InGa3P4 (P-4m2, #115) was studied in PET-OMat-S+D3(BJ) (machine-learned potential), where its volume per atom equals 21.4 Å3/atom.
Within r2SCAN, Ag3Cu3Sn2 (Pm, #6) (uniaxial strain ε = +2% along [001]) is found to have a cell parameter a of 4.825 Å, a b-axis lattice constant of 4.507 Å, a unit-cell parameter c of 6.107 Å, a density of 9.399 g cm⁻³, a mean nearest-neighbour (NN) spacing of 2.730 Å and a shortest Sn nearest-neighbour distance of 2.691 Å.
Ga3AlN3Sb (P3m1, #156) was studied in MACE-MPA-0 (machine-learned potential) (remark: doubtful: it relaxed to a cell whose proportions differ from the given one's by over 8%), where its enthalpy of formation equals -0.28 eV per atom.
Within TPSS, MgO (Fm-3m) (at 1.5 GPa) is found to have a calculated minimum vertical band gap of 5.229 eV. Experimentally, MgO (Fm-3m) at ambient pressure has a band gap of 7.77 eV (reflectance).
Within PBEsol, YAuO3 (R32) (on the lattice of YInO3) is found to have a mean nearest-neighbour (NN) spacing of 2.170 Å and a ⟨dNN⟩ (Au site, 6-fold coordination) of 2.213 Å.
aluminum niobate (AlNbO4) (Imm2, #44) ((001) biaxial strain, ε∥ = +3%, ε⊥ = 0) was studied in HSE06@PBE, where its calculated minimum vertical band gap equals 5.609 eV.
A 2D form of CuTe2Cl was studied in revPBE+D3(BJ), where its electron affinity χ equals 3.98 eV.
Within PET-OMat-S (machine-learned potential), TiSiC2 (P-4m2, #115) is found to have an enthalpy of formation of -0.05 eV per atom.
Within PBEsol, K3Re2OBr10 (I4/mmm, #139) (under uniaxial strain of -3% in the [001] direction, other dimensions fixed) is found to have a magnetization M of 0.19 μB/atom.
Within PBEsol, Zr2AgNi (P4/mmm, #123) (remark: without LO-TO splitting) is found to have an ω_max(Γ) of 179 1/cm.
B1 barium telluride was studied in PBEsol, where its volume per atom equals 42.3 Å3/atom. In the lab, it shows a volume of 42.62 Å³/atom (diffraction).
Within revTPSS, GeBr4 (P21/c) (at 3 GPa) is found to have a calculated electronic band gap of 3.01 eV.
Within BLYP, Sn5C3 (P-43m, #215) is found to have a softest optical mode frequency at q = 0 (negative if unstable) of 64.83 1/cm.
Fe2Co3Pt3 (P-4m2, #115) was studied in PBE, where its cell parameter a equals 3.743 Å, its unit-cell parameter c equals 7.487 Å, its density equals 13.84 g cm⁻³, its mean nearest-neighbour (NN) spacing equals 2.605 Å, its shortest Co nearest-neighbour distance equals 2.590 Å and its maximum distance from Co to its first-shell neighbors equals 2.700 Å.
Hf3Zr3Ti2O16 (C2) was studied in PBE, where its calculated minimum vertical band gap equals 3.448 eV.
Within LDA, InGaS2 (P-6m2, #187) (pressure: 2 GPa) is found to have a calculated electronic band gap of 0.84 eV.